Calculated properties

[DFT (r2SCAN)] Sr3N2 [C2/m], +3% uniaxial strain along [100]: volume = 21.6 Å³ per atom
[DFT (r2SCAN)] HgPb2STe2 [I4/mmm], at 4.5 GPa: volume = 28.7 Å³ per atom
[PET-OMat-S (machine-learned potential)] HfCr3CN3 [P4/mmm]: volume = 9.9 Å³ per atom
[SevenNet-l3i5+D3(BJ) (machine-learned potential)] GaSeBr7 [Pc], +1% uniaxial strain along [100]: volume = 33.8 Å³ per atom [measured: unstrained GaSeBr7 (Pc): volume 33.69 Å³/atom (208 K, diffraction)]
[PET-OMat-S (machine-learned potential)] Cs2SiF6 [Fm-3m]: volume = 20.6 Å³ per atom [measured: volume 19.52 Å³/atom (diffraction)]
[r²SCAN+D3(BJ)-ATM] RbBiH6 [Pmmm], at 2.5 GPa: volume = 14.4 Å³ per atom
[DFT-PBEsol] ZrBi12O20 [I23]: volume = 16.0 Å³ per atom
[hybrid DFT (HSE06)] NiRhAl2 [Fm-3m]: volume = 12.6 Å³ per atom
[rVV10] C14H12O8S4 [P-1]: volume = 11.0 Å³ per atom [measured: volume 11.43 Å³/atom (100 K, diffraction)]
[rVV10] rock-salt CaO, -2.4% biaxial strain in the (110) plane: volume = 13.6 Å³ per atom [measured: unstrained CaO (Fm-3m): volume 13.91 Å³/atom (diffraction)]
[hybrid DFT (HSE06)] MnHf2CrZr2 [Cmcm] (remark: doubtful: it relaxed to a cell whose proportions differ from the given one's by over 8%): volume = 19.0 Å³ per atom
[DFT (r2SCAN)] Zr2Cu3AgSi4 [C222]: volume = 14.9 Å³ per atom
[DFT-PBEsol] FeLaMg2Ba [P4/mmm]: volume = 27.3 Å³ per atom
[PET-MAD-S 1.6 (machine-learned potential)] Cr2W4NbZrN4 [I4mm], +2.4% uniaxial strain along [001]: volume = 11.9 Å³ per atom
[DFT-PBEsol] Cu2Rh5 [Immm]: volume = 13.0 Å³ per atom
[DFT (LDA)] SnZr2 [I4/mmm]: volume = 21.7 Å³ per atom
[DFT-PBEsol] YSc5SiSe3S2 [Cm]: volume = 19.5 Å³ per atom
[hybrid DFT (HSE06)] W3Zr2Nb3 [Immm]: volume = 18.0 Å³ per atom
[MACE-MPA-0 (machine-learned potential)] Cu3Pd4Ge [I4/mmm], +1.2% biaxial strain in the (001) plane: volume = 14.0 Å³ per atom
[rVV10] C9H5N [P-1], at 2 GPa: volume = 9.6 Å³ per atom [measured: C9H5N (P-1) at ambient pressure: volume 11.57 Å³/atom (173 K, diffraction)]
[SevenNet-0 (machine-learned potential)] Ni2Co3Fe [Cmmm]: volume = 10.9 Å³ per atom
[AM05] AgKO2 [Pmmm], -2% biaxial strain in the (001) plane: volume = 15.8 Å³ per atom
[DFT (r2SCAN)] AgMgBa [P4/nmm]: volume = 31.8 Å³ per atom
[r²SCAN+D3(BJ)] GaB3N2As2 [Pmm2]: volume = 14.5 Å³ per atom